CdHg3S3Te in Pmn21; r²SCAN; volume per atom 28.0 Å³/atom
CsGaS2 in R-3m, rhombohedral; PET-MAD-S 1.6 (machine-learned potential); volume per atom 23.9 Å³/atom; vs experiment: CsGaS2 (C2/c): volume 30.83 Å³/atom (diffraction)
LaZnAsN in R3m; PBEsol; volume per atom 20.1 Å³/atom
beta-LiAl in Fd-3m, cubic, ε_biax = +0.75% in the (110) plane; r²SCAN; volume per atom 16.2 Å³/atom
Cs4Rb2PAs in P-6m2; PET-OMAD-S (machine-learned potential); volume per atom 42.9 Å³/atom
Co5Al4Pb in P4/mmm; MACE-MPA-0 (machine-learned potential); volume per atom 12.8 Å³/atom
Y5In in P4/mmm, tetragonal; HSE06; volume per atom 31.4 Å³/atom
In3NAsSb in P3m1; MACE-MPA-0 (machine-learned potential); volume per atom 26.7 Å³/atom